Q: What does HSE06 hybrid DFT give for AsTe in Fm-3m (+2.4% shear strain between [001] and [110])?
A: The density of states N(E) averaged over approximately EF ± 0.2 eV is 0.470 states/eV per atom and the mean Fermi velocity ⟨vF⟩ is 16.41 10⁵ m/s.

Measurements on HfS2 (P-3m1) find a refractive index of 2.49.
Task: estimate the TASK result for hafnium disulfide in P-6m2 (remark: doubtful).
Answer: index of refraction n for 589 nm light 2.802 and extinction coefficient κ (λ = 589 nm) 0.387

Q: What does HSE06 hybrid DFT give for MoTaN2 in Pmma?
A: The computed band gap is 0.00 eV.

Task: estimate the r2SCAN meta-GGA result for Al2Cd4Y3 in C2/m.
Answer: crystal density 6.094 g/cm³, mean distance to the closest neighbouring atom 2.878 angstrom, lattice parameter a 10.93 angstrom, cell parameter along the b axis 4.757 angstrom, lattice parameter c 8.991 angstrom and β (conventional cell) 116.1 degrees

Task: estimate the DFT-LDA result for Al4RhNi2 in R-3m.
Answer: computed band gap 0.00 eV

Q: What does DFT (PBEsol) give for Fe8Pt in I4/mmm (spins ferromagnetic)?
A: The formation energy is -0.01 eV per atom.

Task: estimate the OFR2 result for actinium oxide in P-3m1 ((0001) in-plane biaxial strain of -3%).
Answer: directionally averaged hole effective mass (harmonic mean) 1.125 m_e, strain-induced change in total energy 23.75 meV atom⁻¹ and average in-plane stress (σxx + σyy)/2 (tensile > 0) -7.187 GPa

In the lab, AuCl3 (P21/c) shows a = 6.57, b = 11.04, c = 6.44 Å (X-ray cell quoted from Acta Cryst. 11, on the paper's own axes). In the lab, AuCl3 (P21/c) at ambient pressure shows a density of 4.7 g/cm³.
Task: estimate the r²SCAN+D3(BJ) result for gold(III) chloride in P21/c (at a pressure of 2 GPa).
Answer: lattice parameter a 6.176 angstrom, cell parameter along the b axis 10.66 angstrom, lattice parameter c 6.019 angstrom, crystal density 5.408 g/cm³, mean distance to the closest neighbouring atom 2.281 angstrom and minimum distance from Au to its nearest neighbors 2.258 angstrom

Q: What does HSE06+D3(BJ) give for Sb2PTe3 in Cm (same cell size and shape as As2PTe3)?
A: The computed band gap is 0.00 eV.

Q: What does r2SCAN meta-GGA give for Sn5S2SeTe2 in R-3m (at 8 GPa)?
A: The computed band gap is 0.00 eV.

Q: What does WC give for MgCoMn2 in F-43m (same cell size and shape as Mn2CoAl) (remark: doubtful)?
A: The density of states N(E) averaged over approximately EF ± 0.2 eV is 1.117 states/eV per atom, the mean Fermi velocity ⟨vF⟩ is 1.499 10⁵ m/s, the degree of spin polarisation around EF is 85.14 % and the maximum atom-resolved spin moment is 2.251 Bohr magnetons.

Q: What does PBEsol+D3 give for In2S3 in Cc (-1.5% uniaxial strain along [010])?
A: The average electron effective mass is 0.22 m_e.

Q: What does HISS give for ULa6O12 in R-3 ((0001) in-plane biaxial strain of +1.5%)?
A: The computed Eg (direct) is 4.575 eV and the directionally averaged hole effective mass (harmonic mean) is 3.209 m_e.

Q: What does r²SCAN+rVV10 give for C2H8CdI2N4O2 in P21/c?
A: The computed Eg (direct) is 3.394 eV.

Q: What does MACE-MPA-0 (machine-learned potential) give for GaFeVC in P-3m1?
A: The V/N is 11.4 A^3/atom.

Task: estimate the r2SCAN meta-GGA result for Rh4TiHf3Si4 in Cm.
Answer: V/N 15.3 A^3/atom